DFT results

Formula  Symmetry  System  lab value  Functional  Remark  Result
HgTe  P3221  -  HgTe (F-43m): volume 33.70 Å³/atom (diffraction)  PBE  -  atomic volume 33 Å³ per atom
Fe<sub>2</sub>Co<sub>2</sub>PtNi  Amm2  +2.4% isotropic strain within the (010) plane  -  PBEsol  -  lattice constant a 3.597 angstrom; b 3.538 angstrom; lattice parameter c 11.10 angstrom; mass density 11.36 g/cm^3; mean NN distance 2.523 angstrom; distance from iron to the closest atom in its first coordination shell 2.523 angstrom
HfZr<sub>2</sub>Ni<sub>3</sub>Al<sub>3</sub>  Amm2  +4.5% (001) biaxial strain, out-of-plane dimension fixed  -  PBE  -  near-Fermi-level density of states (DOS, window half-width ≈ 0.2 eV) 0.564 states/eV per atom; energy difference ΔE with respect to the unstrained lattice 56.33 meV atom⁻¹; average in-plane stress (σ<sub>xx</sub> + σ<sub>yy</sub>)/2 (tensile > 0) 11.44 GPa
ordered Ge<sub>1.5</sub>SnSi<sub>0.5</sub>N<sub>4</sub>  Pm  -  -  PBEsol  doubtful  hole effective mass (harmonic mean over directions) 3.637 mₑ
low cristobalite (SiO<sub>2</sub>)  -  +2% isotropic strain within the (100) plane  unstrained SiO2 (phase not stated): band gap 9.0 eV (indirect)  PBE  -  theoretical band gap 5.6 eV
Au<sub>5</sub>PdSn<sub>6</sub>  P-3m1  -  -  PBE  -  atomic volume 23 Å³ per atom
VNbO<sub>4</sub>  Cmmm  -  -  PBEsol  -  atomic volume 11 Å³ per atom
Sr<sub>3</sub>HfZr<sub>2</sub>O<sub>9</sub>  Cmmm  -  -  r2SCAN  -  conduction-band effective mass 0.51 mₑ
GdCuW<sub>2</sub>O<sub>8</sub>  P-1  -  -  PBE+U  -  formation energy from the elements -2.4 eV atom⁻¹
ilmenite ZnSnO<sub>3</sub>  -  -  -  PBEsol  -  formation energy from the elements -1.6 eV atom⁻¹
SiC<sub>7</sub>  P-43m  +1% isotropic strain within the (001) plane  -  HSE06@PBE  -  theoretical smallest direct gap 3.738 eV
Ba<sub>2</sub>YTaO<sub>6</sub>  P4/mmm  under uniaxial strain of +1% in the [110] direction  -  PBEsol  doubtful  hole effective mass (harmonic mean over directions) 0.696 mₑ
WSeTe  -  sheet, +3% biaxial strain in its plane  -  r2SCAN  without LO-TO splitting  maximum zone-center phonon frequency (no LO-TO splitting) 272 cm-1
Ga2AlPAs2  Imm2  -  -  r2SCAN  -  formation energy from the elements -0.5 eV atom⁻¹
CsBa<sub>2</sub>V<sub>3</sub>O<sub>10</sub>  P4/mmm  -  -  PBE+U  -  net magnetization 0.0 μB/atom
NbVC  P3m1  -  -  MACE-MPA-0 (machine-learned potential)  -  B<sub>0</sub> 228 GPa
ordered Sn<sub>0.5</sub>Ge<sub>0.5</sub>Sb<sub>2</sub>Te<sub>4</sub>  R-3m  -  -  LDA  -  atomic volume 30 Å³ per atom
MgAg<sub>2</sub>CoF<sub>7</sub>  Ima2  -  -  PBE+U  -  formation energy from the elements -2.3 eV atom⁻¹
SnSi<sub>2</sub>O<sub>6</sub>  C222  under uniaxial strain of +2% in the [010] direction  -  PBEsol  -  largest O–ligand distance in the first coordination shell 1.623 angstrom; average lateral strain -0.659 %
ordered PbZr<sub>0.5</sub>Ti<sub>0.5</sub>O<sub>3</sub>  Amm2  -  -  LDA  -  hole effective mass (harmonic mean over directions) 0.562 mₑ
BaHfH6  R-3m  at 3 GPa  -  optB88-vdW  -  near-Fermi-level density of states (DOS, window half-width ≈ 0.2 eV) 0.080 states/eV per atom
ordered W<sub>0.5</sub>Mo<sub>0.5</sub>NBr  P-6m2  5 GPa  -  PBE+D3(BJ)  -  lattice constant a 3.001 angstrom; lattice parameter c 10.68 angstrom; mass density 9.326 g/cm^3; mean NN distance 2.341 angstrom; distance from nitrogen to the closest atom in its first coordination shell 2.072 angstrom; largest N–ligand distance in the first coordination shell 2.273 angstrom
FeNiSi<sub>4</sub>  R-3m  -  -  MACE-MPA-0 (machine-learned potential)  -  elastic stiffness constant C<sub>44</sub> 33.55 GPa; Poisson's ratio (Voigt–Reuss–Hill average) 0.369; polycrystalline P-wave velocity 6.579 km/s; speed of sound (shear waves, polycrystal) 2.999 km/s; θ<sub>D</sub>^el 424.6 K
Mn<sub>2</sub>MgB<sub>2</sub>  Cmmm  -  -  SevenNet-l3i5 (machine-learned potential)  without LO-TO splitting  maximum zone-center phonon frequency (no LO-TO splitting) 871 cm-1